Simulation summary

Sc3CdN [Pm-3m]
functional: r2SCAN meta-GGA
crystal density: 4.91 g/cm3
energy of cohesion: 4.71 eV per atom
total DOS at the Fermi energy: 0.155 per eV per atom

Mg2GeSiAs4 [I-4]
functional: HSE06 hybrid DFT
computed E_gap: 1.8 eV

tungsten trioxide (WO3) [P63/m]
functional: HSE06 hybrid DFT
formation enthalpy: -2.0 eV per atom
measured: WO3 (P21/c): formation enthalpy -847.9 kJ/mol (298 K)

VCrMn2Fe2Ge2 [R3m]
functional: revTPSS
remark: the magnetic order is undecided
site magnetic moment (max.): 1.20 Bohr magnetons
saturation magnetization: 0.14 T
magnitude of the spin polarization at the Fermi level: 88 %
E(lowest non-FM order) − E(FM): -1 meV per magnetic atom

CuHg2AlTe4 [I-42m], temperature: 600, bands: hse06, carriers: electrons, doping: 19
functional: phonons at Γ and the response to a field (r²SCAN)
static dielectric constant used in AMSET: 17.8
effective energy of the polar optical phonons: 11 meV

MgBe2O3 [Cmc21]
functional: a fit to the RPA's screening (on r²SCAN's bands)
range-separation parameter μ: 1.48 Å⁻¹

(101) SrIr2Sb2 surface [P4/nmm]
functional: r2SCAN meta-GGA
work function φ: 3.2 eV

V2Fe6Co [I4/mmm]
functional: r2SCAN meta-GGA
cell volume per atom: 12 Å^3/atom

SbAsTe3 [C2/m]
functional: strained cells' stresses (r²SCAN+rVV10)
P-wave modulus M as provided to AMSET: 52 GPa

YMoB4 [Pbam]
functional: HSE06 with spin-orbit coupling where it matters, averaged at 300 K, over all directions
average effective mass of holes with the HSE06 hybrid functional: 0.53 m_e

CdZnTeS [Cc]
functional: HSE06 hybrid DFT
computed E_gap: 1.9 eV

Ga4Al3Ge14P7 [Pmm2], temperature: 300
functional: Boltzmann equation in the hybrid HSE06
directionally averaged HSE06 κ_L at 300 K: 26.1 W/(m·K)
min. principal κ_L (300 K, BTE, HSE06): 19.98 W/(m·K)
ratio of largest to smallest principal lattice thermal conductivity at 300 K from the phonon Boltzmann equation at the HSE06 level: 1.68
average phonon linewidth-to-frequency ratio at 300 K from the Boltzmann transport equation with HSE06: 0.48 %
κ_C/(κ_P + κ_C) at 300 K (phonon BTE, HSE06): 1.02 %

ScTiN2 [R-3m]
functional: r²SCAN+rVV10
crystal density: 4.90 g/cm3
E_hull (compound itself excluded from the hull): -2 meV atom⁻¹
energy of cohesion: 6.83 eV per atom
total DOS at the Fermi energy: 0.32 per eV per atom

beta-tin monosulfide [Cmcm]
functional: rev-vdW-DF2
cell volume per atom: 24 Å^3/atom
measured: SnS (Pnma): volume 24.54 Å³/atom (diffraction)

Sc27Os9C34 [Cm]
functional: r²SCAN+rVV10
formation enthalpy: -0.5 eV per atom

Sr2PdO3 [Immm]
functional: HSE06 hybrid DFT
computed direct gap E_g^dir: 2.29 eV